Simulation summary

formula & symmetry & case & method & average volume per atom [Å^3/atom] & observed \\
\hline
Nb2CO & P-6m2 & - & GGA-PBE & 11.4 & - \\
hafnium orthosilicate (HfSiO$_{4}$) & #69 & -0.8% uniaxial strain along [010] & GGA-PBEsol & 23.4 & unstrained HfSiO4 (I41/amd): volume = 10.73 Å³/atom (diffraction) \\
PbCd$_{2}$F$_{6}$ & #139 & +1.5% biaxial strain in the (001) plane & PET-MAD-S 1.6 (machine-learned potential) & 14.6 & - \\
ordered Sn$_{0.5}$Ge$_{0.25}$Si$_{0.25}$O$_{2}$ & #10 & - & MACE-MPA-0 (machine-learned potential) & 10.7 & - \\
Cs$_{2}$NaScF$_{6}$ & #225 & - & r²SCAN & 17.1 & - \\
NiAs-type PtSb & #194 & +2% biaxial strain in the (11-20) plane & GGA-PBE & 21.7 & unstrained PtSb (P63/mmc): volume = 20.10 Å³/atom (diffraction) \\
CeCu3GaAl & P2/m & +2.4% biaxial strain in the (010) plane & PET-OMat-S (machine-learned potential) & 16.8 & - \\
Ti3W3C5 & Cm & +2.4% biaxial strain in the (001) plane & PET-OMat-S (machine-learned potential) & 11.5 & - \\
fcc platinum & - & at 10 GPa & PET-OMAD-S (machine-learned potential) & 14.5 & Pt (Fm-3m) at ambient pressure: volume = 15.08 Å³/atom (diffraction) \\
ZnIn$_{2}$SnO$_{6}$ & #187 & at 10 GPa & GGA-PBE & 12.4 & - \\
VCo$_{3}$N & #221 & - & SevenNet-l3i5 (machine-learned potential) & 10.2 & - \\
Pb3ZrTi2O9 & P4/mmm & - & GGA-PBE & 13.3 & - \\
Co$_{2}$PdNi$_{2}$ & #166 & +2% biaxial strain in the (0001) plane & SevenNet-l3i5 (machine-learned potential) & 12.1 & - \\
HgCdSTe & R3m & +1.5% biaxial strain in the (10-10) plane & GGA-PBEsol & 29.8 & - \\
Cd2SSe & Cm & - & DFT-LDA & 25.9 & - \\
epsilon-FeSi & P213 & +1.6% biaxial strain in the (001) plane & SevenNet-l3i5 (machine-learned potential) & 11.2 & - \\